First-principles data

Calculations on the tin silicide Sn3Si13 (space group R3m) with r²SCAN-L yield a calculated smallest direct gap of 0.417 eV. Calculations on the Mg-Ni compound MgNi5 (space group Cmmm) with GGA-PBEsol yield a formation energy of -0.03 eV/atom. With GFN1-xTB (tight binding), we obtain for the Ta-Nb compound TaNb9 (space group P4/mmm) (+1% biaxial strain in the (001) plane) a volume of 19.0 Å³/atom. With r²SCAN+D3(BJ)-ATM, we obtain for the calcium titanium tin oxide Ca2Ti2SnO8 (space group C2/m) (-1.5% uniaxial strain along [001]) (remark: doubtful) a hole mass (harmonic mean over directions) of 2.473 m_e. With WC, we obtain for the Cu-Ga compound Cu8Ga (space group I4/mmm) (-1% uniaxial strain along [001]) a density of states within about 0.2 eV of the Fermi level of 0.322 states/eV per atom. With DFT-LDA, we obtain for the Au-Cu-Li compound Au4Cu3Li (space group I4/mmm) a density of states within about 0.2 eV of the Fermi level of 0.269 states/eV per atom. In experiments on unstrained PbO (P4/nmm), the smallest direct gap is 2.84 eV (300 K, optical absorption). Calculations on β-PbO (space group Pbcm) (-1% uniaxial strain along [010]) with optB88-vdW yield a calculated smallest direct gap of 1.896 eV. Calculations on Ag4SeO5 (space group I4/m) with GGA-PBEsol yield a density of states within about 0.2 eV of the Fermi level of 0.411 states/eV per atom.